Computed values

Task: estimate the HSE06 result for a sheet of WS2 in P63/mmc (1 layer).
Answer: IP 6.1 eV
Experiment gives WS2 (R3m) an ionisation energy of 5.74 eV (film, 1 layer).

Task: estimate the Stillinger-Weber (force field) result for ZnCd4Se3S2 in Cm.
Answer: average volume per atom 25 Å^3/atom

Task: estimate the PBE result for a diniobium carbide(10-10) slab in P-3m1 (film 10.9 angstroms in thickness).
Answer: E_vac − EF 3.2 eV

Task: estimate the PBEsol result for a neutral hafnium monovacancy (V_Hf) in rocksalt hafnium nitride (32 atoms/cell).
Answer: average nearest-neighbor outward relaxation at the defect site 0.049 Å and maximum host-atom displacement 0.050 Å

Task: estimate the r²SCAN+SOC result for the (100) surface of ThSbTe in P4/nmm (6.6 Å film) (remark: doubtful: it includes the strain energy of another functional's geometry).
Answer: surface energy per unit area 0.8 J/m2

Q: What does LDA give for a neutral H interstitial in In2GaN3 in Imm2 (30-atom cell, from the pure elements) (remark: doubtful: it includes the strain energy of another functional's geometry)?
A: The defect formation energy is 0.6 eV.

Task: estimate the PET-OMat-S (machine-learned potential) result for FeMnTe2 in P-3m1.
Answer: average volume per atom 19 Å^3/atom

Q: What does PBEsol give for delafossite CoPdO2?
A: The Fermi-surface average of vF is 5.529 10⁵ m/s.

Q: What does HSE06 give for ordered Ge0.25Si0.75O2 in Cmmm?
A: The calculated largest energy gap near the Fermi level is 5.608 eV and the calculated energy gap between occupied and unoccupied states is 5.608 eV.

Task: estimate the PET-MAD-S 1.6 (machine-learned potential) result for a germanium diselenide(110) slab in I-42d (film 12.8 angstroms in thickness).
Answer: surface energy per unit area 0.5 J/m2

Q: What does PBE0@PBE give for the (110) surface of rock-salt CaO in Fm-3m (13.7 Å film)?
A: The calculated band gap is 4.4 eV.
In the lab, bulk CaO (Fm-3m) shows a band gap of 7.0 eV.

Q: What does r²SCAN+rVV10 give for TiZrPbSnO6 in R3m (remark: doubtful: the cell and its end members may not have kept one structure)?
A: The energy of mixing ΔE_mix (reference states: Pb2ZrTiO6 and Sn2ZrTiO6, both in space group R3m) is 6.216 meV per atom.

Task: estimate the HSE06@PBE result for the (001) surface of HfGeO4 in I41/a (10.6 Å film).
Answer: IP 8.9 eV

Task: estimate the PBEsol result for the (10-10) surface of wurtzite CdTe in P63mc (16.2 Å film).
Answer: calculated band gap 1.1 eV
In experiments on CdTe (hexagonal, P63mc), the optical gap is 1.41 eV (SILAR-grown polycrystalline film, 272 nm thick, grain size about 22 nm).

Task: estimate the r2SCAN result for a neutral arsenic monovacancy (V_As) (next to 1 Al and 3 Ga) in AlGaNAs in P3m1 (pure-element reservoirs, 32-atom supercell) (remark: doubtful: it includes the strain energy of another functional's geometry).
Answer: defect formation energy 2.4 eV

Task: estimate the MACE-MPA-0 (machine-learned potential) result for TiCr2Mo3N6 in P-31m.
Answer: bulk elastic modulus 410 GPa